Calculated properties

Q: What does TPSS give for tetragonal B<sub>2</sub>Ga<sub>3</sub>N<sub>5</sub> (I-4m2)?
A: The volume is 9.1 Å³/atom.

Q: What does PET-MAD-S 1.6 (machine-learned potential) give for orthorhombic FeS<sub>4</sub>Sb<sub>2</sub> (Pnma)?
A: The volume is 20.4 Å³/atom.
Experiment gives it a volume of 21.77 Å³/atom (diffraction).

Task: estimate the DFT (PBE) result for L12 MnZn<sub>3</sub> (Pm-3m) (ferromagnetic (001) planes stacked antiferromagnetically).
Answer: density 7.549 g/cm³ and mean distance to the nearest neighbour 2.668 Å

Q: What does RPBE give for fluorite-type nickel disilicide (external pressure of 3 GPa)?
A: The density of states within about 0.2 eV of the Fermi level is 0.297 states/eV per atom and the mean Fermi velocity is 6.777 10⁵ m/s.

Task: estimate the PET-OMAD-S+D3(BJ) (machine-learned potential) result for trigonal ordered HgS<sub>0.5</sub>Se<sub>0.5</sub> (P3m1).
Answer: elastic constant C44 9.61 GPa, Poisson's ratio (Hill average) 0.409, longitudinal speed of sound in a polycrystal 3.013 km/s, transverse speed of sound in a polycrystal 1.184 km/s and elastic Debye temperature 134.6 K

Q: What does DFT (PBEsol) give for Sn3N4 (P31c)?
A: The shear modulus (Hill average) is 43.95 GPa, the Young's modulus (Hill average) is 117.3 GPa, the elastic constant C11 is 178.7 GPa, the elastic constant C12 is 90.31 GPa and the elastic constant C13 is 84.44 GPa.
In the lab, Sn3N4 (γ, spinel, Fd-3m) shows a shear modulus of 64 GPa (nanoindentation).

Task: estimate the r2SCAN meta-GGA result for tetragonal GeNa<sub>2</sub>S<sub>4</sub>Sr (I-42m) (ε_[001] = -3%, uniaxial).
Answer: mean transverse strain 0.782 %

Q: What does r2SCAN meta-GGA give for monoclinic ordered Ge<sub>0.5</sub>Si<sub>4.5</sub>C (Cm) (biaxial ε<sub>∥</sub> = +1.5%, (010) plane)?
A: The volume is 16.9 Å³/atom.

Task: estimate the DFT (PBEsol) result for MgMn4O8 (R-3m) (spins alternating (11-20) planes).
Answer: largest spin moment on one atom 3.221 μB and energy relative to the ferromagnetic start -5.74 meV per Mn atom

Q: What does AM05 give for tetragonal Mg<sub>2</sub>O<sub>6</sub>TiZr (P4/mmm) (remark: doubtful: it includes the strain energy of another functional's geometry)?
A: The energy of formation is -2.58 eV/atom.

Q: What does HSE06@PBE give for ZrSnSi2O8 (Immm) (-4.5% biaxial strain in the (001) plane)?
A: The calculated band gap is 5.52 eV.

Q: What does DFT (PBEsol) give for CrTaNbC3 (Amm2) (spins alternating (100) planes)?
A: The density is 9.685 g/cm³ and the mean distance to the nearest neighbour is 2.122 Å.